Task: estimate the r2SCAN result for tetragonal Ba2RbSiO4F in I4/mcm, #140.
Answer: calculated E_gap 5.13 eV

Q: What does DD-r2SCANH with spin-orbit coupling give for trigonal CsTiMoO8As in P3, #143?
A: The calculated E_gap is 6.03 eV.

Task: estimate the HSE06 result for hexagonal NbNaS2 in P63/mmc, #194.
Answer: calculated E_gap 1.15 eV

Task: estimate the r2SCAN result for rhombohedral SnLi2Se2Cl2 in R-3m, #166.
Answer: calculated E_gap 1.14 eV

Task: estimate the HSE06 result for hexagonal WSeS in P-6, #174.
Answer: calculated E_gap 1.24 eV
Experimentally, WSeS (P3m1) has an optical gap of 1.84 eV (film, 1 layer, photoluminescence band centre).

Task: estimate the HSE06 result for cubic TiSe2O6 in Pa-3, #205.
Answer: calculated E_gap 4.33 eV

Q: What does HSE06 give for triclinic AsP7 in P1, #1?
A: The calculated E_gap is 1.72 eV.

Task: estimate the DD-r2SCANH result for tetragonal AlMg2LiS4 in I-4, #82.
Answer: calculated E_gap 5.72 eV

Task: estimate the HSE06 result for monoclinic AlLaN2 in C2/c, #15.
Answer: calculated E_gap 2.52 eV

Task: estimate the HSE06 result for orthorhombic Bi2Sn2Pt2Ir3Hf4ScTe in Imm2, #44.
Answer: calculated E_gap 0.52 eV

Q: What does r2SCAN+U give for rhombohedral Cu12Ag3NaO8 in R-3m, #166?
A: The calculated E_gap is 1.14 eV.

Task: estimate the r2SCAN+rVV10 result for PdIn in P213.
Answer: calculated E_gap 0.00 eV
In the lab, PdIn (B2, Pm-3m) shows a band gap of 0 eV (a metal, no gap).